Computed values

Co3Pt3Fe2 [P4mm] by PBEsol → lattice constant a 3.736 Å, cell length c 7.183 Å, theoretical density 14.47 g/cm^3, average nearest-neighbor distance ⟨dNN⟩ 2.514 Å, shortest Pt nearest-neighbour distance 2.547 Å, distance from Pt to its farthest first-shell neighbor 2.784 Å
B2 iron rhodium by PBE → lattice constant a 3.006 Å, theoretical density 9.708 g/cm^3, average nearest-neighbor distance ⟨dNN⟩ 2.603 Å [expt.: a = 2.99 Å (B2)]
ordered Ta0.5Nb0.5O2 [Pmmm], under 3 GPa by r2SCAN → lattice constant a 2.869 Å, b-axis lattice constant 6.979 Å, cell length c 6.985 Å, theoretical density 8.023 g/cm^3, average nearest-neighbor distance ⟨dNN⟩ 1.996 Å, shortest O nearest-neighbour distance 1.972 Å
Sn3Ge3N8 [C2], -0.5% uniaxial strain along [100] by r2SCAN → lattice constant a 9.970 Å, b-axis lattice constant 7.222 Å, cell length c 7.000 Å, theoretical density 6.257 g/cm^3, average nearest-neighbor distance ⟨dNN⟩ 1.887 Å, shortest Sn nearest-neighbour distance 2.015 Å
AuCuPb4Sn4 [C2], +2% biaxial strain in the (001) plane by PBE → lattice constant a 6.964 Å, b-axis lattice constant 12.16 Å, cell length c 6.610 Å, theoretical density 9.280 g/cm^3, average nearest-neighbor distance ⟨dNN⟩ 2.874 Å, shortest Sn nearest-neighbour distance 2.760 Å
HfBa2Te4 [I4/mmm], +2.4% biaxial strain parallel to (001) by PBEsol → lattice constant a 5.622 Å, cell length c 17.01 Å, theoretical density 5.952 g/cm^3, average nearest-neighbor distance ⟨dNN⟩ 2.972 Å, shortest Te nearest-neighbour distance 2.811 Å, distance from Te to its farthest first-shell neighbor 2.852 Å
AgHgPd2 [C2/m] by PBE → lattice constant a 9.349 Å, b-axis lattice constant 2.986 Å, cell length c 5.042 Å, theoretical density 12.54 g/cm^3, average nearest-neighbor distance ⟨dNN⟩ 2.850 Å, conventional-cell β 101.1 °
Cu2PdSn [P21/m], +0.5% biaxial strain in the (001) plane by r2SCAN → lattice constant a 4.823 Å, b-axis lattice constant 4.473 Å, cell length c 5.502 Å, theoretical density 9.857 g/cm^3, average nearest-neighbor distance ⟨dNN⟩ 2.621 Å, shortest Pd nearest-neighbour distance 2.714 Å
MgSc6HfO12 [C2], -0.5% biaxial strain in the (001) plane by PBE → lattice constant a 11.65 Å, b-axis lattice constant 9.117 Å, cell length c 5.824 Å, theoretical density 3.900 g/cm^3, average nearest-neighbor distance ⟨dNN⟩ 1.992 Å, shortest Mg nearest-neighbour distance 2.130 Å
B2NP [P-3m1], under 2 GPa by rVV10 → lattice constant a 2.629 Å, cell length c 14.09 Å, theoretical density 2.623 g/cm^3, average nearest-neighbor distance ⟨dNN⟩ 1.661 Å, shortest N nearest-neighbour distance 1.518 Å, distance from N to its farthest first-shell neighbor 1.518 Å
MgZnAl4O8 [F-43m] by PBE → lattice constant a 8.172 Å, theoretical density 3.963 g/cm^3, average nearest-neighbor distance ⟨dNN⟩ 1.939 Å, shortest Al nearest-neighbour distance 1.932 Å, distance from Al to its farthest first-shell neighbor 1.939 Å
hcp iridium [P6_3/mmc], +2% biaxial strain parallel to (0001) by r2SCAN → lattice constant a 2.790 Å, cell length c 4.364 Å, theoretical density 21.69 g/cm^3, average nearest-neighbor distance ⟨dNN⟩ 2.712 Å, shortest Ir nearest-neighbour distance 2.712 Å, distance from Ir to its farthest first-shell neighbor 2.790 Å [expt.: unstrained Ir (cubic, Fm-3m): density = 22.5 g/cm³]
Ga3Al2InN3P3 [P31m], -1.5% biaxial strain in the (11-20) plane by PBE → lattice constant a 6.123 Å, cell length c 5.831 Å, theoretical density 4.443 g/cm^3, average nearest-neighbor distance ⟨dNN⟩ 2.081 Å, shortest N nearest-neighbour distance 1.974 Å, distance from N to its farthest first-shell neighbor 2.011 Å
copper (Cu) [Fm-3m] by PBE → lattice constant a 3.620 Å, theoretical density 8.895 g/cm^3, average nearest-neighbor distance ⟨dNN⟩ 2.560 Å [expt.: a = 3.607 Å (fcc, X-ray diffraction), density = 8.95 g/cm³ (native copper)]
SnCdSe2 [P4/mmm], +2.4% uniaxial strain along [001] by r2SCAN → lattice constant a 4.120 Å, cell length c 5.980 Å, theoretical density 6.364 g/cm^3, average nearest-neighbor distance ⟨dNN⟩ 2.914 Å, shortest Se nearest-neighbour distance 2.914 Å, distance from Se to its farthest first-shell neighbor 2.990 Å
Zn3S2Te [I-4m2], -4.5% biaxial strain in the (001) plane by PBE → lattice constant a 3.855 Å, cell length c 17.82 Å, theoretical density 4.863 g/cm^3, average nearest-neighbor distance ⟨dNN⟩ 2.398 Å, shortest Zn nearest-neighbour distance 2.360 Å, distance from Zn to its farthest first-shell neighbor 2.592 Å
rock-salt TaC [Fm-3m], +1.5% uniaxial strain along [111] by PBEsol → lattice constant a 4.453 Å, theoretical density 14.52 g/cm^3, average nearest-neighbor distance ⟨dNN⟩ 2.227 Å, shortest C nearest-neighbour distance 2.227 Å, distance from C to its farthest first-shell neighbor 2.227 Å, mean transverse normal strain -0.426 % [expt.: unstrained TaC (NaCl type, Fm-3m): a = 4.454 Å (powder, 300 K, X-ray diffraction); unstrained TaC (cubic, Fm-3m): density = 14.4 g/cm³ (theoretical)]
AlBNP [P3m1], -2% biaxial strain parallel to (0001) by PBEsol → lattice constant a 3.092 Å, cell length c 5.339 Å, theoretical density 3.110 g/cm^3, average nearest-neighbor distance ⟨dNN⟩ 1.751 Å, shortest B nearest-neighbour distance 1.590 Å, distance from B to its farthest first-shell neighbor 1.590 Å
ordered W0.75Mo0.25S2 [P-6m2] by r2SCAN+rVV10 → lattice constant a 3.171 Å, cell length c 24.96 Å, theoretical density 6.908 g/cm^3, average nearest-neighbor distance ⟨dNN⟩ 2.406 Å
ordered In0.8Ga0.2Sb [R3m] by PBE → lattice constant a 4.636 Å, cell length c 56.78 Å, theoretical density 5.363 g/cm^3, average nearest-neighbor distance ⟨dNN⟩ 2.817 Å, shortest Ga nearest-neighbour distance 2.702 Å, distance from Ga to its farthest first-shell neighbor 2.792 Å
Pt2Si3C3Sn2 [P3m1], -1.2% biaxial strain parallel to (11-20) by rVV10 → lattice constant a 3.242 Å, cell length c 16.61 Å, theoretical density 8.122 g/cm^3, average nearest-neighbor distance ⟨dNN⟩ 2.086 Å, shortest Sn nearest-neighbour distance 2.141 Å, distance from Sn to its farthest first-shell neighbor 2.236 Å
Nb5Ti2 [C2/m], -1% biaxial strain parallel to (001) by PBE → lattice constant a 18.81 Å, b-axis lattice constant 4.587 Å, cell length c 2.888 Å, theoretical density 7.504 g/cm^3, average nearest-neighbor distance ⟨dNN⟩ 2.797 Å, shortest Nb nearest-neighbour distance 2.764 Å
hcp zirconium, under uniaxial strain of +0.5% in the [0001] direction by PBE → lattice constant a 3.226 Å, cell length c 5.205 Å, theoretical density 6.460 g/cm^3, average nearest-neighbor distance ⟨dNN⟩ 3.200 Å, shortest Zr nearest-neighbour distance 3.200 Å, distance from Zr to its farthest first-shell neighbor 3.226 Å [expt.: unstrained Zr (P63/mmc): density = 6490 kg/m³ (343 K); unstrained Zr (hcp, P63/mmc): a = 3.23, c = 5.14 Å (298 K)]
H4NBr [P-43m] by PBEsol → lattice constant a 3.959 Å, theoretical density 2.620 g/cm^3, average nearest-neighbor distance ⟨dNN⟩ 1.270 Å [expt.: a = 4 Å (diffraction); H4NBr (CsCl type, Pm-3m): density = 2.43 g/cm³]